[r2SCAN] tetragonal Co4Pt [I4/m], (110) surface plane, film thickness 12.0 Å: calculated band-gap energy = 0.00 eV
[PBEsol] chalcopyrite copper gallium selenide, Ru at the Cu position (RuCu), substitution level 1/10: calculated energy gap between occupied and unoccupied states = 0.000 eV
[PBEsol] HfSe2, Cl substituting for Se in a sheet, 1 in 32: vacuum work function = 4.98 eV
[HSE06] monoclinic AgBi2Se3Cl [P21/m]: calculated band-gap energy = 1.01 eV
[PBEsol+DMFT] cubic Mn2IrAl [F-43m], neutral Mn on the Ir site (MnIr), periodic cell with 32 atoms: maximum long-time d-shell magnetic moment in the paramagnetic phase = 3.563 μ_B, max. d-shell μ_inst = 3.732 μ_B
[HSE06] Ca2Pt3PdSi4 [C222], neutral Pt vacancy (5-fold site), 30-atom cell, from the pure elements (remark: doubtful: it includes the strain energy of another functional's geometry): energy of formation = 3.52 eV
[r2SCAN] GeSi8C [R3m], Pb substituting for Si (site 1 of 8), 1 in 32: lattice parameter a = 3.754 Å, unit-cell parameter c = 46.24 Å, mean dopant-site bond length (CN = 4) = 2.538 Å, ΔV_atom/V_atom = 2.079 %
[PBEsol] cubic Cs2NaCrF6 [Fm-3m]: calculated band-gap energy = 2.16 eV
[HSE06] monoclinic Y2Ru4BCP2 [C2/m] (remark: doubtful: it includes the strain energy of another functional's geometry): formation energy per atom = -0.86 eV/atom
[r2SCAN] monoclinic Zr4C2SO [C2/m]: lattice parameter a = 5.834 Å, lattice parameter b = 3.364 Å, unit-cell parameter c = 11.68 Å, D_calc = 6.425 g/cm3, ⟨d_NN⟩ = 2.360 Å, mean interatomic distance between zirconium and its 3 nearest neighbouring atoms = 2.297 Å
[PET-MAD-S 1.6 (machine-learned potential)] triclinic Sr9LaPd4In2 [P1], closely spaced dopants: E_int of the pair (< 0 for attraction) = 0.047 eV
[MACE-MPA-0 (machine-learned potential)] monoclinic Sc5AsSe5 [C2/m] (remark: without LO-TO splitting): highest phonon wavenumber at q = 0 (without LO–TO splitting) = 231 cm^-1
[HSE06] monoclinic MgPb4Se5 [C2/m], Li at the Pb position (LiPb) (site 1 of 2), substitution level 1/12 (remark: doubtful: it includes the strain energy of another functional's geometry): substitution energy E_sub = -0.32 eV
[HSE06] trigonal Sc3RhGa3Si2 [P31m], Mg at the Sc position (MgSc), substitution level 1/9 (remark: doubtful: it includes the strain energy of another functional's geometry): substitution energy E_sub = 1.53 eV
[HSE06] tetragonal RaZnPF [P4/nmm], Ba at the Ra position (BaRa), Ba doping level: 25%: lattice parameter a = 4.201 Å, unit-cell parameter c = 9.722 Å, mean dopant-site bond length (CN = 4) = 2.623 Å, ΔV_atom/V_atom = -1.331 %
[SCAN+rVV10] monoclinic Y2AlCo2Ir [C2/m]: formation energy per atom = -0.54 eV/atom
[r2SCAN+rVV10+SOC] rhombohedral In4GaAs3Sb2 [R3m], (11-20) surface plane, film thickness 6.6 Å (remark: doubtful: it includes the strain energy of another functional's geometry): surface energy per unit area = 0.60 J/m2
[PBEsol] tetragonal YPt2B2C (yttrium platinum borocarbide) [I4/mmm]: formation energy per atom = -0.65 eV/atom
[GW (G₀W₀@PBE)] β-trilithium tantalate, S at the O position (SO) (site 4 of 4), substitution level 1/16: calculated largest energy gap near the Fermi level = 5.041 eV, calculated energy gap between occupied and unoccupied states = 5.041 eV [experiment: undoped Li3TaO4 (C2/c): smallest direct gap 4.85 eV (diffuse reflectance)]
[DD-RSH-CAM] BaBiBS4 [P-1]: calculated largest energy gap near the Fermi level = 3.364 eV, calculated energy gap between occupied and unoccupied states = 3.364 eV [experiment: BaBiBS4 (C2/m): band gap 2.34 eV (experimental value quoted from Geng et al.)]
[r2SCAN] Sc2Ir6B [Fm-3m], (111) surface, 4.6 Å film: vacuum work function = 4.87 eV
[HSE06] Mg3Zn4O7 [C2], neutral Mg vacancy (site 2 of 2), 28-atom cell, from the pure elements (remark: doubtful: it includes the strain energy of another functional's geometry): energy of formation = 9.49 eV
[r2SCAN] rhombohedral Mg2Sc2Pt3 [R-3m], (10-11) surface plane, film thickness 11.6 Å: ⟨d_NN⟩ = 2.630 Å, slab thickness between the outermost nuclei = 10.50 Å, minimum nearest-neighbour distance = 2.538 Å
[HSE06] GaBP2 [P3m1], Zn substituting for B (site 2 of 2), 1 in 8 (remark: doubtful: it includes the strain energy of another functional's geometry): substitution energy E_sub = 0.44 eV
[PBEsol] tetragonal HgTlCl [P4/nmm], (100) surface plane, film thickness 8.7 Å: electron affinity χ = 3.92 eV
[vdW-DF3-opt1] orthorhombic La6PtZn5 [Cmmm], (010) surface plane, film thickness 7.8 Å (remark: doubtful: it includes the strain energy of another functional's geometry): surface energy per unit area = 1.00 J/m2
[v2-sregTM] cubic TiNiSb [F-43m]: density of states within about 0.2 eV of the Fermi energy = 1.029 states/eV per atom, mean Fermi velocity ⟨v_F⟩ = 2.563 10⁵ m/s
[r2SCAN+D3(BJ)] rhombohedral Sn4CdHg3Se8 [R3m]: V/N = 30.1 Å^3/atom
[PET-MAD-S 1.6 (machine-learned potential)] monoclinic Pt5Ge [C2/m], (110) surface plane, film thickness 4.5 Å: surface energy per unit area = 1.60 J/m2
[LDA] SnSi3S6 [R3]: V/N = 19.9 Å^3/atom
[AM05] V2Ir3Al [P4/mmm]: density of states within about 0.4 eV of the Fermi energy = 0.781 states/eV per atom
[MACE-MPA-0 (machine-learned potential)] tetragonal HfPdCu [P4/mmm]: VRH shear modulus G = 59.53 GPa, Young's modulus (Voigt–Reuss–Hill average) = 156.6 GPa, elastic tensor component C11 = 182.7 GPa, elastic tensor component C12 = 133.1 GPa, elastic tensor component C13 = 96.24 GPa, elastic tensor component C33 = 258.2 GPa